formula & symmetry & system & experiment & theory & calculated band-gap energy [eV] \\
\hline
CaMg3Ti4O12 & Pm & - & - & HSE06 & 4.2 \\
cubic Mn$_{2}$SiTa & No. 225 & (110) slab, slab thickness = 8.2 Å & - & HSE06 & 0.0 \\
Ga2TeSe & P3m1 & sheet, 2 layers & GaTe0.5Se0.5 (alloy, monoclinic, C2/m): band gap 1.8 eV (nanostructure, photoluminescence) & LDA & 0.8 \\
monoclinic Ca$_{2}$Ir$_{2}$La$_{3}$ & No. 12 & (110) slab, slab thickness = 7.5 Å & - & TASK & 0.0 \\